Benchmark for Ag6GeO4(SO4) (I41/amd)

Volume: expt.: 14.42 Å³/atom (diffraction) | calculated: r²SCAN+rVV10 13.65 Å³/atom; SCAN+rVV10 13.59 Å³/atom; SevenNet-l3i5 (machine-learned potential) 14.65 Å³/atom; r²SCANh 13.97 Å³/atom; MS-PBEl 14.32 Å³/atom; r2SCAN meta-GGA 13.92 Å³/atom; HSE06 hybrid DFT 14.57 Å³/atom; MACE-MPA-0 (machine-learned potential) 14.71 Å³/atom; DFT (PBEsol) 13.53 Å³/atom
Lattice constant a: expt.: 7.149 Å (diffraction) | calculated: r2SCAN meta-GGA 6.978 Å
Lattice constant c: expt.: 18.063 Å (diffraction) | calculated: r2SCAN meta-GGA 18.29 Å